titanium tantalum vanadium carbide TiTaVC2 (C2, monoclinic) by HSE06 => mean atomic volume 11.8 Å³/atom
Ti-Cu-Pd-Ga compound Ti2CuPdGa2 (P-6m2, hexagonal) by r2SCAN => ΔEf -0.50 eV/atom
potassium silver thorium sulfide K2Ag2ThS4 (C2/m, monoclinic) by HSE06 => electron band mass 0.59 m₀
BN (boron nitride) (Fmm2, orthorhombic) by GFN1-xTB (tight binding) => mean atomic volume 9.3 Å³/atom; vs experiment: BN (F-43m): volume 5.91 Å³/atom (diffraction)
Ge2MgS2Se (Immm, orthorhombic) by SCAN0 => calculated band gap 1.75 eV
vanadium titanium silicide VTiSi (P4/nmm, tetragonal) by PET-OMat-S (machine-learned potential) => elastic stiffness constant C44 43.65 GPa, Hill-averaged Poisson ratio 0.343
barium zinc bismuth fluoride BaZnBiF (P4/nmm, tetragonal) by r2SCAN => ΔEf -1.89 eV/atom
Y-Zr-Al compound YZr3Al8 (P3m1, trigonal) by HSE06 => mean atomic volume 18.2 Å³/atom
magnesium cadmium oxide MgCd4O5 (I-4, tetragonal), -2.25% [001] uniaxial strain, lateral dimensions fixed by r2SCAN+D4 => E_strain 3.074 meV per atom, uniaxial stress (+ tensile, − compressive) -2.905 GPa
AlAsCaO (P63mc, hexagonal) by SOGGA11 => mean atomic volume 19.4 Å³/atom
Ge2Sn4SiC (Amm2) by HSE06 => mean atomic volume 24.9 Å³/atom
Mo3Rh2Co (P-6m2) by PBEsol => magnetization M 0.06 μB/atom
hafnium niobium carbide HfNbC (R3m, rhombohedral) by PBEsol (remark: without LO-TO splitting) => ω_max(Γ) 643 cm⁻¹
Cs2K2Mg4SbAs3 (I4mm), -0.75% biaxial strain in the (001) plane by PBEsol => calculated band gap 0.98 eV
AgCu2VSe4 (P-42m) by mBEEF => calculated band gap 0.90 eV
scandium manganese gold carbide Sc2MnAuC (P4/mmm, tetragonal), 2 GPa by HSE06 (remark: not the ground state) => lowest zone-centre optic mode frequency (negative when imaginary) 83.96 cm⁻¹
magnesium gold nitride Mg3AuN (Pm-3m, cubic) by optB88-vdW => calculated band gap 0.00 eV
silver lead selenide Ag2Pb2Se3 (C2/m, monoclinic) by r2SCAN+SOC => ΔEf -0.34 eV/atom
Ni-Cu-Al compound Ni2CuAl (P4/mmm, tetragonal) by HSE03 => calculated band gap 0.00 eV
Ni-Cu-Al compound NiCu2Al (P4/mmm, tetragonal) by EAM (force field) => incompressibility 76 GPa
indium gallium aluminum arsenide In2GaAlAs4 (P-4m2, tetragonal) by PBEsol => incompressibility 63 GPa
Zn-Al-Sn-Bi compound ZnAl2SnBi4 (I-42m, tetragonal) by PBEsol => mean atomic volume 33.1 Å³/atom
Ta-W-Ru compound TaW4Ru (Cmm2, orthorhombic) by r2SCAN => mean atomic volume 15.8 Å³/atom
AgC2Cu2LiY4 (I4/mmm, tetragonal) by HSE06 => calculated band gap 0.00 eV
copper aluminum tin oxide CuAlSn2O6 (R3, rhombohedral) by BEEF-vdW => mean atomic volume 11.4 Å³/atom
NbNiSi (P-62m) by r2SCAN => average DOS within approximately ±0.2 eV of the Fermi level 0.749 states/eV per atom
francium cesium potassium bromide Fr2CsK3Br6 (C2/m, monoclinic) by PBEsol => orientationally averaged effective hole mass (harmonic average) 1.314 m₀, Voigt–Reuss–Hill shear modulus 6.45 GPa, polycrystalline Young's modulus (Hill) 16.67 GPa, maximum zone-centre phonon frequency ω_max of the modelled cell 114.1 cm⁻¹, mixing energy relative to FrKBr2 and CsKBr2 in the R-3m structure 0.352 meV per atom, Hill-averaged Poisson ratio 0.293
KCoTe2 (R3m) by ωB97X => calculated Eg (direct) 5.478 eV
SrSn3Se4 (Cmmm) by PET-OMat-S (machine-learned potential) => mean atomic volume 29.0 Å³/atom
Mg2S3SeSn2 (Pmm2, orthorhombic) by HISS+SOC => calculated Eg (direct) 0.820 eV, orientationally averaged effective hole mass (harmonic average) 0.472 m₀
CCuNTe (R3m, rhombohedral) by PET-OMat-S+D3(BJ) (machine-learned potential) (remark: without LO-TO splitting) => ω_max(Γ) 2168 cm⁻¹
Ba3OS2 (P-3m1), +0.8% uniaxial strain along [1-100] by LAK => mean atomic volume 29.6 Å³/atom